Computed values

Calculations on half-Heusler TiPtGe (F-43m) with GGA-PBE yield a V/N of 17.9 Å³ per atom.
With LDA, we obtain for tetragonal ordered Ba0.8Sr0.2SnO3 (P4/mmm) a V/N of 13.5 Å³ per atom.
Calculations on tetragonal SrAg2Si2 (I4/mmm) (+3% biaxial strain in the (001) plane) with GGA-PBEsol yield a calculated bandgap of 0.00 eV.
Measurements on Ti (Im-3m) find a volume of 17.68 Å³/atom (298 K, diffraction). With CHGNet 0.3.0 (machine-learned potential), we obtain for cubic Ti (Im-3m) a V/N of 17.5 Å³ per atom.
Calculations on Ga3AlO6 (Cm) (+1.5% uniaxial strain along [001]) with GGA-PBEsol yield a lattice parameter a of 12.10 Å, a cell length b of 3.025 Å, a cell parameter along the c axis of 5.854 Å, a density ρ of 5.308 g/cc, an average nearest-neighbor distance ⟨dNN⟩ of 1.841 Å and a shortest Ga nearest-neighbour distance of 1.829 Å.
Calculations on Cu2NiPbS4 (I-4) (-1.6% uniaxial strain along [001]) with GGA-PBEsol yield a V/N of 19.1 Å³ per atom.
With rSCAN, we obtain for tetragonal WTiO4 (I-4m2) (+1.5% biaxial strain in the (001) plane) a V/N of 11.2 Å³ per atom.
With GGA-PBE, we obtain for InGa2N3 (R3) (-2.4% biaxial strain in the (0001) plane) a lattice parameter a of 5.648 Å, a cell parameter along the c axis of 16.53 Å, a density ρ of 6.467 g/cc, an average nearest-neighbor distance ⟨dNN⟩ of 1.977 Å, a shortest Ga nearest-neighbour distance of 1.920 Å and a d_max from Ga to its first coordination shell of 2.047 Å.
Experimentally, unstrained CuAlCl4 (P-42c) has an optical gap of 4.3 eV (powder, diffuse reflectance edge). With HSE, we obtain for alpha-CuAlCl4 (+1.5% shear strain between [001] and [110]) a calculated Eg (direct) of 4.646 eV.
Calculations on Zr2FePt3 (R-3m) (+1.8% shear strain between [0001] and [1-100]) with EAM (force field) yield an energy relative to the unstrained structure of 0.845 meV/atom and a shearing stress (τ) of 0.918 GPa.
With PBE+D3(BJ), we obtain for hexagonal Al2NP (P-6m2) a formation enthalpy of 0.18 eV/atom.
Calculations on monoclinic SnMoO5 (P2_1/m) (-0.8% biaxial strain in the (001) plane) with LDA (remark: doubtful: the k-points may have missed a band edge, or a crossing of bands) yield an effective mass of electrons of 2.62 m_e.
With LDA, we obtain for a nanosheet of MoTe2 (-0.5% biaxial strain in its plane) an IP of 5.08 eV.
Measurements on unstrained LaAlO3 (perovskite, R-3c) find a band gap of 5.6 eV. Calculations on cubic LaAlO3 (+1.6% uniaxial strain along [111], other dimensions held) with GGA-PBE yield a calculated Eg (direct) of 3.562 eV.
With LDA, we obtain for trigonal WMo2 (P-3m1) (+0.5% biaxial strain in the (0001) plane) an average DOS within approximately ±0.2 eV of the Fermi level of 0.575 states/eV per atom, a Fermi velocity averaged over the Fermi surface of 7.549 10⁵ m/s, an energy relative to the unstrained structure of 1.025 meV/atom and a mean biaxial stress (tension positive) of 2.234 GPa.
Calculations on tetragonal Mn3Pt (P-4m2) (-1.5% biaxial strain in the (001) plane) with GGA-PBEsol yield a strain along the (001) plane normal of 1.184 %.
With GGA-PBEsol, we obtain for tetragonal TaAs (I4_1md) a polycrystalline shear modulus in the Voigt-Reuss-Hill approximation of 95.86 GPa, an E_Hill of 246.4 GPa, a stiffness matrix element C11 of 305.0 GPa, a stiffness matrix element C12 of 170.4 GPa, a stiffness matrix element C13 of 133.7 GPa and a stiffness matrix element C33 of 253.9 GPa.
In the lab, unstrained CdS (P63mc) shows a band gap of 2.42 eV. With GGA-PBEsol, we obtain for wurtzite CdS (P6_3mc) (+1.2% uniaxial strain along [0001]) a calculated bandgap of 1.05 eV.
Calculations on Li4Pd2AgAl (R-3m) (on the lattice of Li4Au2AgAl) with rev-vdW-DF2 yield an average DOS within approximately ±0.2 eV of the Fermi level of 0.327 states/eV per atom.
Calculations on tetragonal KScRu2O6 (I-42m) with WC yield a V/N of 11.3 Å³ per atom.
Calculations on cubic Na4H3F (Pm-3m) (+1% uniaxial strain along [110]) with GGA-PBEsol yield a density ρ of 1.760 g/cc, an average nearest-neighbor distance ⟨dNN⟩ of 2.368 Å, a shortest H nearest-neighbour distance of 2.368 Å, a d_max from H to its first coordination shell of 2.383 Å and a mean transverse strain ε_trans of -0.192 %.
Calculations on monoclinic RuCo5 (P2/m) with LDA yield an average DOS within approximately ±0.2 eV of the Fermi level of 1.579 states/eV per atom, a degree of spin polarisation around EF of -29.25 % and a maximum spin magnetic moment on a single atom of 1.604 μ_B.
Calculations on trigonal Al3AsSb2 (P3m1) (-3% biaxial strain in the (10-10) plane) with GW (G0W0 from PBE) yield a calculated Eg (direct) of 0.939 eV.
Calculations on monoclinic ZnSn2GeO4 (Cm) with HSE06@PBE yield a calculated Eg (direct) of 2.756 eV.
Calculations on monoclinic ordered CaW0.5Mo0.5O4 (C2) with GLLB-SC yield a calculated Eg (direct) of 5.360 eV.
In the lab, CsF (Fm-3m) shows a band gap of 9.9 eV. Calculations on rock-salt CsF (Fm-3m) with PBE+SOC yield a calculated bandgap of 5.28 eV.
In experiments on unstrained HfO2 (P21/c), the highest zone-centre phonon is 773 cm⁻¹ (Raman scattering). Calculations on rutile HfO2 (-1.5% biaxial strain in the (001) plane) with GGA-PBE (remark: without LO-TO splitting) yield a highest Γ-point phonon frequency of 798 cm^-1.
Calculations on cubic Ba2ZrPbO6 (Fm-3m) (-1.5% biaxial strain in the (111) plane) with PET-OMat-S (machine-learned potential) yield an energy relative to the unstrained structure of 5.305 meV/atom and a mean biaxial stress (tension positive) of -3.664 GPa.
Calculations on YAl2Si2 (P-3m1) with SevenNet-0 (machine-learned potential) (remark: without LO-TO splitting) yield a highest Γ-point phonon frequency of 341 cm^-1.
Calculations on monoclinic ordered Sn0.125Ge0.875Se (Cm) (+0.8% biaxial strain in the (001) plane) with rVV10 yield a V/N of 25.8 Å³ per atom.
With GGA-PBE, we obtain for cubic ordered MgTe0.75Se0.25 (P-43m) a lowest zone-center optical phonon frequency (negative if imaginary) of 57.61 cm^-1.
Measurements on WP (Pnma) find a volume of 14.39 Å³/atom (diffraction). With PET-MAD-S 1.6 (machine-learned potential), we obtain for WP (P-6m2) a V/N of 14.5 Å³ per atom.